DFT results

Within DFT-PBEsol, CuAl₄ (#187) is found to have a mean atomic volume of 15.1 Å^3/atom.

cubic perovskite SrFeO₃ (ε_biax = -3% in the (110) plane) was studied in hybrid DFT (HSE06), where its mean atomic volume equals 10.8 Å^3/atom.

Within hybrid DFT (HSE06), Sc₃Sn (#194) is found to have a mean atomic volume of 22.9 Å^3/atom.

tetragonal CsN₃ was studied in r2SCAN+D3(BJ)-ATM, where its mean atomic volume equals 21.5 Å^3/atom.

ordered Mg₀.₂₅Zn₀.₇₅O (#139) was studied in DFT (r2SCAN), where its mean atomic volume equals 9.7 Å^3/atom.

CdSiN2 (I-42d) (at 5 GPa) was studied in DFT (r2SCAN), where its mean atomic volume equals 11.5 Å^3/atom.

Within DFT-PBEsol, Ti₄SnN₂O (#187) is found to have a mean atomic volume of 11.8 Å^3/atom.

chalcopyrite CdSnP₂ was studied in vdW-DF3-opt1, where its mean atomic volume equals 25.3 Å^3/atom.

Within hybrid DFT (HSE06), NaCaCdInBr₆ (#146) is found to have a mean atomic volume of 32.6 Å^3/atom.

RbCsPdC₂ (#156) was studied in DFT (r2SCAN), where its mean atomic volume equals 28.2 Å^3/atom.

Pt₃TeS₅ (#8) (uniaxial strain ∥ [010]: +3%) was studied in vdW-DF-C09, where its mean atomic volume equals 19.1 Å^3/atom.

w-BN (P63mc) (-1.5% uniaxial strain along [11-20]) was studied in PET-OMat-S (machine-learned potential), where its mean atomic volume equals 5.9 Å^3/atom. Experiment gives unstrained BN (F-43m) a volume of 5.91 Å³/atom (diffraction).

Within BLYP, YAl₃O₆ (#146) (uniaxial strain ∥ [0001]: +0.75%) is found to have a mean atomic volume of 10.3 Å^3/atom.

Within DFT (LDA), Ag4Si (I-42m) is found to have a mean atomic volume of 16.8 Å^3/atom.

Within PET-MAD-S 1.6 (machine-learned potential), ZnInGaTe₂S₂ (#1) is found to have a mean atomic volume of 27.2 Å^3/atom.

Within hybrid DFT (HSE06), NbIr₃ (#221) (ε_biax = +2.25% in the (001) plane) is found to have a mean atomic volume of 15.0 Å^3/atom. Experimentally, unstrained NbIr3 (Pm-3m) has a volume of 14.72 Å³/atom (diffraction).

FeNi₂Te₄ (#12) was studied in DFT-PBEsol, where its mean atomic volume equals 19.2 Å^3/atom.

Within MACE-MPA-0 (machine-learned potential), Pt2P3N (P21) (-4.5% uniaxial strain along [010]) is found to have a mean atomic volume of 14.2 Å^3/atom.

SrCdAsI (#166) (ε_biax = -1% in the (0001) plane) was studied in PET-OMat-S+D3(BJ) (machine-learned potential), where its mean atomic volume equals 31.5 Å^3/atom.

Within optB88-vdW, ordered PdIn₀.₅Ga₀.₅ (#123) is found to have a mean atomic volume of 17.0 Å^3/atom.

TiTa₂Ru (#139) was studied in r2SCAN+SOC, where its mean atomic volume equals 16.4 Å^3/atom.

Within optB86b-vdW, V₅Pd (#65) is found to have a mean atomic volume of 13.4 Å^3/atom.

Within rev-vdW-DF2, pyrite-type PtSb₂ (#205) (ε_biax = -0.75% in the (001) plane) is found to have a mean atomic volume of 22.9 Å^3/atom. As measured, unstrained PtSb2 (Pa-3) has a volume of 22.28 Å³/atom (diffraction).

Within optB88-vdW, CaO₃ (#41) is found to have a mean atomic volume of 12.3 Å^3/atom.

Within DFT-PBEsol, BeZnSn₂As₄ (#82) is found to have a mean atomic volume of 23.4 Å^3/atom.

Within r2SCAN+D3(BJ), BaZnO₂ (#152) is found to have a mean atomic volume of 16.6 Å^3/atom. As measured, it has a volume of 16.84 Å³/atom (diffraction).

Mg₂NbPd₃ (#123) was studied in r2SCAN-L, where its mean atomic volume equals 15.9 Å^3/atom.

Within DFT-PBEsol, Hg6S3SeTe2 (C2/m) is found to have a mean atomic volume of 23.0 Å^3/atom.

Within r2SCAN+D3(BJ), ZrTe₂ (#166) is found to have a mean atomic volume of 31.2 Å^3/atom.

Within DFT-PBEsol, Fr₄BiAsN₄ (#42) is found to have a mean atomic volume of 34.4 Å^3/atom.

Within PET-OMAD-S+D3(BJ) (machine-learned potential), CuAlI₄ (#82) is found to have a mean atomic volume of 31.6 Å^3/atom.

Within DFT (r2SCAN), GaB₂P₃ (#156) (at 4 gigapascals) is found to have a mean atomic volume of 13.9 Å^3/atom.